Q: What does DFT (r2SCAN) give for MgVSe2 in R-3m?
A: The volume is 19.7 Å³/atom.

Q: What does r2SCAN+rVV10 give for LaMg3InAs4 in No. 111?
A: The volume is 28.3 Å³/atom.

Task: estimate the r2SCAN+rVV10 result for Ni2GaAlS5 in C2/m.
Answer: volume 16.5 Å³/atom

Q: What does DFT (r2SCAN) give for In3C in No. 221?
A: The volume is 27.0 Å³/atom.

Q: What does DFT (r2SCAN) give for TiGeRuO6 in No. 20?
A: The volume is 10.9 Å³/atom.

Q: What does r2SCAN+rVV10 give for HfAsTe in No. 71?
A: The volume is 22.2 Å³/atom.

Q: What does r2SCAN+rVV10 give for Pb5Po2S3 in No. 166?
A: The volume is 30.3 Å³/atom.

Q: What does DFT (r2SCAN) give for SrPbAc2Ni2Ru2O12 in P-1?
A: The volume is 12.4 Å³/atom.

Task: estimate the r2SCAN+rVV10 result for RhVS4 in No. 14.
Answer: volume 17.5 Å³/atom

Q: What does r2SCAN+U give for Na2Ti4OsVO14 in No. 160?
A: The volume is 10.7 Å³/atom.

Q: What does r2SCAN+U give for YFeSc2O6 in Pc?
A: The volume is 11.5 Å³/atom.

Task: estimate the r2SCAN+U result for PaMo3O10 in P6mm.
Answer: volume 13.3 Å³/atom

Task: estimate the DFT (r2SCAN) result for GaRuNbO6 in No. 2.
Answer: volume 10.7 Å³/atom

Q: What does r2SCAN+rVV10 give for CdZnSn2Sb4 in I-42m?
A: The volume is 32.6 Å³/atom.

Q: What does r2SCAN+rVV10 give for BaSn2As2 in No. 194?
A: The volume is 29.0 Å³/atom.

Q: What does DFT (r2SCAN) give for Mg5O3 in No. 166?
A: The volume is 12.3 Å³/atom.

Task: estimate the DFT (r2SCAN) result for ScTi15N16S8 in No. 156.
Answer: volume 12.2 Å³/atom

Q: What does DFT (r2SCAN) give for NaFeO3 in No. 148?
A: The volume is 10.9 Å³/atom.

Q: What does r2SCAN+rVV10 give for SnMoN in No. 129?
A: The volume is 17.1 Å³/atom.

Q: What does DFT (r2SCAN) give for ScMn3Si in No. 129?
A: The volume is 15.7 Å³/atom.

Task: estimate the r2SCAN+U+rVV10 result for Mg2B6O9ClF2(NO3) in No. 143 (no spin).
Answer: volume 10.5 Å³/atom

Q: What does r2SCAN+rVV10 give for PtAlCrSe4 in No. 115?
A: The volume is 22.6 Å³/atom.

Task: estimate the r2SCAN+rVV10 result for Zr3Se5 in No. 12.
Answer: volume 23.9 Å³/atom

Q: What does DFT (r2SCAN) give for BaGa2Si4 in No. 36 (no spin)?
A: The volume is 21.4 Å³/atom.

Q: What does DFT (r2SCAN) give for RuIr11 in No. 65?
A: The volume is 14.1 Å³/atom.

Task: estimate the r2SCANh result for Pb3(PO4)2 in No. 143.
Answer: volume 15.4 Å³/atom
When Pb3(PO4)2 (C2/c) is measured, the volume is 13.72 Å³/atom (diffraction).

Task: estimate the DFT (r2SCAN) result for LiCu3Al4Te8 in P-4.
Answer: volume 27.9 Å³/atom

Q: What does DFT (r2SCAN) give for TbTiVN4 in No. 129?
A: The volume is 11.3 Å³/atom.

Q: What does DFT (r2SCAN) give for Ca2Ag2O3 in No. 67 (no spin)?
A: The volume is 16.5 Å³/atom.

Task: estimate the hybrid DFT (HSE06) result for Mg3Al3N5 in No. 14.
Answer: volume 11.2 Å³/atom

Q: What does r2SCAN+rVV10 give for TlAlSe2 in No. 15?
A: The volume is 27.7 Å³/atom.

Task: estimate the r2SCAN+rVV10 result for ZnGaPO in P21 (no spin).
Answer: volume 15.9 Å³/atom